With PET-OMAD-S (machine-learned potential), we obtain for Na2RbCs3Sb2 in P3m1 a mean atomic volume of 42.7 Å³ per atom.
With optB88-vdW, we obtain for Sn2PdTi6 in P-62m an electronic DOS in a window of about ±0.2 eV centered on the Fermi energy of 1.012 states/eV per atom.
Calculations on Ni2PtCo2 in C2/m with DFT (PBEsol) yield a formation energy of -0.04 eV per atom.
With TASK, we obtain for NaK2I3 in Immm a calculated band gap of 6.89 eV.
Calculations on Ag2HgPbTe4 in I-42m with DFT (PBEsol) (remark: without LO-TO splitting) yield an ω_max(Γ) of 147 cm-1.
With CAM-B3LYP, we obtain for ZnHg2CdS4 in P3m1 (with the lattice vectors of MgHg2ZnS4) a calculated minimum direct energy gap of 3.866 eV.
With SG4, we obtain for PbCd4S4Se in R3m a mean atomic volume of 27.2 Å³ per atom.
Calculations on MgCN2 in R-3m (+2% equibiaxial strain in (11-20)) with r2SCAN meta-GGA yield a lowest Γ-point phonon frequency excluding acoustic modes (imaginary reported as negative) of 241.6 cm-1 and a lattice contribution to the thermal conductivity normal to the c axis at 300 K of 19.14 W/m-K.
With HISS, we obtain for YLiSTe in P3m1 a second-order elastic constant C13 of 24.21 GPa, a second-order elastic constant C33 of 60.06 GPa, a second-order elastic constant C44 of 10.99 GPa, a Hill-averaged Poisson ratio of 0.308, an isotropic aggregate V_P of 4.106 km s⁻¹ and a polycrystalline shear wave velocity of 2.165 km s⁻¹.
With DFT (PBEsol), we obtain for ZrTaCN in P63mc (with the lattice vectors of TaNbCN) a resistivity ρ at 300 K of 21.1 μΩ·cm.
Calculations on VNbMnO6 in P1 (with the lattice vectors of CuNbVO6) with BEEF-vdW yield a highest spin magnetic moment among all atomic sites of 4.264 μ_B.
With DFT-LDA, we obtain for Hg4SSeTe2 in I-42m a formation energy of -0.17 eV per atom.
Calculations on Cs2TeI4 in I4/mmm with HISS yield a Debye temperature from elastic constants of 87.52 K.
Calculations on Y6C3Se2S in C2/m (3 GPa) with vdW-DF3-opt1 yield an electronic DOS in a window of about ±0.4 eV centered on the Fermi energy of 0.151 states/eV per atom.
Calculations on Ni3Sb in P63/mmc with r²SCAN-L yield an electronic DOS in a window of about ±0.4 eV centered on the Fermi energy of 0.834 states/eV per atom.
Calculations on stannite-type ZnCu2SiTe4 (1.5 GPa) with DFT (PBEsol) yield a mean atomic volume of 25.4 Å³ per atom.
Measurements on unstrained SiC (3-layer polytype, F-43m) find a highest zone-centre phonon of 795 cm⁻¹ (Raman). With r2SCAN meta-GGA, we obtain for wurtzite SiC (+1.5% equibiaxial strain in (11-20)) (remark: without LO-TO splitting) an ω_max(Γ) of 817 cm-1.
With HISS, we obtain for Pt5PdCo2 in I4/mmm a mean atomic volume of 14.6 Å³ per atom.
With AM05, we obtain for InBSb2 in P-4m2 an electronic DOS in a window of about ±0.2 eV centered on the Fermi energy of 0.127 states/eV per atom.
Calculations on Cd3Hg2Se5 in I-4m2 (-2% uniaxial strain along [100]) with r2SCAN meta-GGA yield a strain energy E_s of 1.548 meV atom⁻¹ and a uniaxial tensile stress (negative in compression) of -0.850 GPa.
With r2SCAN meta-GGA, we obtain for PtCu3 in Pm-3m (+2.4% biaxial strain in the (001) plane) an electronic DOS in a window of about ±0.2 eV centered on the Fermi energy of 0.422 states/eV per atom, an average band velocity magnitude at E_F of 6.235 10⁵ m/s, a strain energy E_s of 6.261 meV atom⁻¹ and an average in-plane normal stress (+ tensile, − compressive) of 3.140 GPa.
With GFN1-xTB (tight binding), we obtain for Al3GaAs2PSb in Pm (-0.5% equibiaxial strain in (001)) (remark: without LO-TO splitting) an ω_max(Γ) of 411 cm-1.
As measured, ZnP2 (tetragonal, P41212) has a formation enthalpy of -101.7 kJ/mol (298 K). Calculations on ZnP2 in Pna21 with DFT (PBEsol) yield a formation energy of -0.25 eV per atom.
Calculations on B1 RaSe with GAM yield a total (electronic + ionic) dielectric constant of 14.9.